Computed values

Task: estimate the HSE06 result for Li₂TaNbO₆ (P4mm).
Answer: calculated width of the largest electronic gap close to EF 3.600 eV and calculated occupied-unoccupied gap 3.600 eV

Q: What does r2SCAN+rVV10+SOC give for Sr₂ScBiO₆ (P2₁/c)?
A: The calculated width of the largest electronic gap close to EF is 2.690 eV and the calculated occupied-unoccupied gap is 2.690 eV.

Q: What does HSE06+D3(BJ) give for BiInSb₂Te₆ (Cm)?
A: The calculated width of the largest electronic gap close to EF is 0.293 eV and the calculated occupied-unoccupied gap is 0.293 eV.

Task: estimate the AM05 result for a Ge-on-Nb substitution in TlNbOF₄ (C2) (1/4 substitution).
Answer: calculated width of the largest electronic gap close to EF 3.060 eV and calculated occupied-unoccupied gap 0.335 eV

Q: What does r2SCAN+rVV10 give for Al₈P₇As (Amm2)?
A: The calculated width of the largest electronic gap close to EF is 1.731 eV and the calculated occupied-unoccupied gap is 1.731 eV.

Task: estimate the HSE06 result for a neutral In monovacancy (site 2 of 2) in Y₃Sc₃In₂N₈ (Pm) (supercell of 32 atoms) (remark: doubtful: the run may have ended in a false, metastable or unconverged electronic or spin state).
Answer: calculated width of the largest electronic gap close to EF 0.651 eV, calculated occupied-unoccupied gap 0.000 eV and largest local magnetic moment (spin contribution) 0.557 μB

Task: estimate the r2SCAN+D4 result for a Sr-on-Rb substitution in RbAgC₂ (P4/mmm) (1/8 substitution).
Answer: calculated width of the largest electronic gap close to EF 2.605 eV and calculated occupied-unoccupied gap 0.000 eV

Task: estimate the HSE06 result for InGa₆P₇ (Imm2).
Answer: calculated width of the largest electronic gap close to EF 2.163 eV and calculated occupied-unoccupied gap 2.163 eV

Task: estimate the HSE12s result for Cu₂InAlS₂Se₂ (C2).
Answer: calculated width of the largest electronic gap close to EF 1.956 eV and calculated occupied-unoccupied gap 1.956 eV

Task: estimate the DD-r2SCANH result for C substituting for Be in zinc-blende BeSe (F-43m) (1 in 27).
Answer: calculated width of the largest electronic gap close to EF 2.207 eV and calculated occupied-unoccupied gap 2.207 eV
Experiment gives undoped BeSe (F-43m) a band gap of 4.0 eV.

Q: What does DD-RSH-CAM give for a Hf-on-In substitution in InGaS₃ (P6₁) (1/6 substitution)?
A: The calculated width of the largest electronic gap close to EF is 2.506 eV, the calculated occupied-unoccupied gap is 0.843 eV, the net spin magnetic moment per cell is 1 μB and the largest local magnetic moment (spin contribution) is 0.277 μB.
Experimentally, undoped InGaS3 (P61) has a band gap of 2.73 eV (imaging spectroscopic ellipsometry).

Q: What does HSEsol give for SiO₂ (silicon(IV) oxide) (Ibam)?
A: The calculated width of the largest electronic gap close to EF is 7.535 eV and the calculated occupied-unoccupied gap is 7.535 eV.
In experiments on SiO2 (amorphous, fused silica), the band gap is 8.9 eV.

Q: What does DSH give for a Ga-on-S substitution in Ag₂SO₃ (silver(I) sulfite) (P2₁/c) (1/8 substitution) (remark: doubtful)?
A: The calculated width of the largest electronic gap close to EF is 1.704 eV.
Experiment gives undoped Ag2SO3 (P21/c) an optical gap of 3.31 eV (powder, UV-vis diffuse reflectance).

Q: What does HSE06 give for Mg2OS (Pmmn)?
A: The calculated width of the largest electronic gap close to EF is 4.358 eV and the calculated occupied-unoccupied gap is 4.358 eV.

Task: estimate the PBEsol0 result for Ga₆PAs₂Sb₃ (Cm).
Answer: calculated width of the largest electronic gap close to EF 1.400 eV and calculated occupied-unoccupied gap 1.400 eV

Q: What does HSE06 give for Ge₅Si (P31m)?
A: The calculated width of the largest electronic gap close to EF is 0.599 eV and the calculated occupied-unoccupied gap is 0.599 eV.